Calculated properties

PBEsol gives Rb2AgCl (Cmcm) a formation energy from the elements of -0.90 eV atom⁻¹. In the lab, LuVO4 (I41/amd) shows a band gap of 3.87 eV (luminescence excitation spectra). r2SCAN gives zircon-type LuVO4 (I41/amd) a calculated minimum direct energy gap of 3.288 eV. LDA predicts that HfAgSiAs (P4/nmm) (on the lattice of HfCuSiAs) has a calculated band gap of 0.00 eV. HSE06 predicts that TiCu4Cd (F-43m) has a ν_H of 0.303, a longitudinal wave speed c_L in a polycrystal of 4.924 km/s, an isotropic aggregate V_S of 2.619 km/s and an elastic-constant Debye temperature T_D of 362.6 K. MACE-MPA-0 (machine-learned potential) predicts that Fe2Pd8Pt (C2/m) has a lowest ω_opt(Γ) (< 0 if imaginary) of 91.23 cm^-1. r2SCAN predicts that ZrSnSi2O8 (I-4) (-3% (001) biaxial strain) has a strain along the (001) plane normal of 3.564 %. PBEsol+DMFT gives L10 NiFe (P4/mmm) (under +2.25% shear between [001] and [100]) a largest local d moment surviving at long times in the paramagnet of 2.080 Bohr magnetons and a max. instantaneous d moment of 2.501 Bohr magnetons. sX-LDA gives BaRuN3 (Cmcm) a calculated band gap of 0.00 eV. PBEsol gives Cs2MnF2Br4 (I4/mmm) an electron effective mass of 0.78 m_0. r2SCAN gives Ca3Ag3BiP2 (P-6) a lowest ω_opt(Γ) (< 0 if imaginary) of 57.42 cm^-1. rVV10 predicts that Fe7Ni2 (P-3m1) has an elastic tensor component C13 of 94.14 GPa, an elastic tensor component C33 of 329.7 GPa, an elastic tensor component C44 of 60.66 GPa, a maximum site-projected spin moment of 2.701 Bohr magnetons, a MCA energy (positive for easy-axis anisotropy) of -0.015 meV per atom and an E_MCA/V (easy axis positive) of -0.211 MJ/m³. PET-OMat-S (machine-learned potential) gives Nb3Ru4Zn (R-3m) an elastic tensor component C44 of 61.16 GPa, a ν_H of 0.351, a longitudinal wave speed c_L in a polycrystal of 5.547 km/s, an isotropic aggregate V_S of 2.658 km/s and an elastic-constant Debye temperature T_D of 356.8 K. r2SCAN gives Cs3RbSe2 (P-4m2) an electron effective mass of 0.34 m_0. r2SCAN gives La4Ni3PtO10 (P-1) a volume of 13.0 Å^3/atom. r2SCAN predicts that LaTaO4 (I41/a) (at 5 gigapascals) has a unit cell dimension a of 5.356 Å, a lattice parameter c of 11.36 Å, a theoretical density of 7.822 g/cm3, an average nearest-neighbor distance of 1.972 Å, a shortest La nearest-neighbour distance of 2.469 Å and a maximum distance from La to its first-shell neighbors of 2.473 Å. HSE12 predicts that As3N5 (C2/c) (at 15 GPa) has a calculated minimum direct energy gap of 3.259 eV. PBEsol gives Pb3S2Br2 (C2/m) a formation energy from the elements of -0.74 eV atom⁻¹. r2SCAN predicts that BaNiGa2 (Cmcm) (under +2.25% shear between [001] and [010]) has a DOS within ~0.2 eV of E_F of 0.563 states/eV per atom, an energy difference ΔE with respect to the unstrained lattice of 0.814 meV per atom and a stress in shear of 0.532 GPa. vdW-DF2 predicts that BaLa2O4 (Cmcm) (+1.5% strain along the [100] axis, no transverse cell relaxation) has an electron effective mass of 0.81 m_0. mBJ gives CdZn7O8 (P3m1) ((11-20) in-plane biaxial strain of +2%, no out-of-plane cell relaxation) a calculated minimum direct energy gap of 1.721 eV. LDA predicts that NiTaF6 (Fm-3m) (constrained to the PdTaF6 lattice) has a total magnetic moment per atom of 0.12 μB/atom. r2SCAN predicts that Y3PdIn5 (P-62m) has a DOS within ~0.2 eV of E_F of 0.289 states/eV per atom, a G_VRH of 48.25 GPa, a Young's modulus E in the Hill approximation of 119.6 GPa, an elastic tensor component C11 of 131.7 GPa, an elastic tensor component C12 of 45.76 GPa and an elastic tensor component C13 of 52.31 GPa. HSE06 predicts that Ca5S4Se (C2/m) has a unit cell dimension a of 13.49 Å, a lattice parameter b of 4.065 Å, a lattice parameter c of 9.964 Å, a theoretical density of 2.848 g/cm3, an average nearest-neighbor distance of 2.848 Å and an angle between the a and c axes of the conventional cell of 119.5 degrees. r2SCAN predicts that Ba2OsP2 (I4/mmm) (at 3 gigapascals) has a unit cell dimension a of 4.515 Å, a lattice parameter c of 14.22 Å, a theoretical density of 6.037 g/cm3, an average nearest-neighbor distance of 2.586 Å, a shortest Os nearest-neighbour distance of 2.198 Å and a maximum distance from Os to its first-shell neighbors of 2.198 Å.